Calculated properties

At the PBEsol level, Hf2PtNiGe2 (R3m, #160) (remark: without LO-TO splitting) shows a highest optical phonon frequency at Γ of 248 1/cm.
According to HSE06, ScZr2Mg (I-4m2, #119) (remark: without LO-TO splitting) has a highest optical phonon frequency at Γ of 255 1/cm.
At the PBEsol level, Ba2FeAgO6 (Fm-3m) (remark: not the ground state; without LO-TO splitting) shows a highest optical phonon frequency at Γ of 582 1/cm.
Experimentally, CuGaSe2 (I-42d) at ambient pressure has a highest zone-centre phonon of 257 cm⁻¹ (polarised infrared reflectivity). According to r2SCAN+D3(BJ), CuGaSe2 (Pm, #6) (external pressure of 0.5 GPa) (remark: without LO-TO splitting) has a highest optical phonon frequency at Γ of 269 1/cm.
According to HSE06, RbBrF2 (R-3m, #166) ((0001) in-plane biaxial strain of -2.25%) (remark: without LO-TO splitting) has a highest optical phonon frequency at Γ of 477 1/cm.
According to SevenNet-l3i5 (machine-learned potential), Pd8B3C (P422) (remark: without LO-TO splitting) has a highest optical phonon frequency at Γ of 442 1/cm.
According to PBEsol, HgCd4SeTe4 (R3m, #160) (+1.5% biaxial strain in (0001), no Poisson relaxation) (remark: without LO-TO splitting) has a highest optical phonon frequency at Γ of 174 1/cm.
At the r2SCAN level, Zr2Mo3Ir (R-3m) (+4.5% shear strain between [11-20] and [1-100]) (remark: without LO-TO splitting) shows a highest optical phonon frequency at Γ of 298 1/cm.
According to PBEsol, RbLaPbF6 (P3, #143) (remark: without LO-TO splitting) has a highest optical phonon frequency at Γ of 391 1/cm.
According to SevenNet-0 (machine-learned potential), Ga2ZnGeO6 (R3, #146) (remark: without LO-TO splitting) has a highest optical phonon frequency at Γ of 656 1/cm.
According to HSE06, Cd4Zn3S6Se (R3m, #160) (remark: without LO-TO splitting) has a highest optical phonon frequency at Γ of 332 1/cm.
At the PBEsol level, MnGe (P6/mmm, #191) (remark: without LO-TO splitting) shows a highest optical phonon frequency at Γ of 327 1/cm.
At the PET-OMat-S (machine-learned potential) level, CdIn4P4Se (R3m, #160) (remark: without LO-TO splitting) shows a highest optical phonon frequency at Γ of 313 1/cm.
According to r2SCAN+D3(BJ), LaCuS2 (P3m1, #156) (remark: without LO-TO splitting) has a highest optical phonon frequency at Γ of 330 1/cm.
According to rev-vdW-DF2, hexagonal WC (P-6m2, #187) (+0.8% uniaxial strain parallel to [0001]) (remark: without LO-TO splitting) has a highest optical phonon frequency at Γ of 606 1/cm.
At the r2SCAN level, Al2B2N2SbAs (Cm) (remark: without LO-TO splitting) shows a highest optical phonon frequency at Γ of 815 1/cm.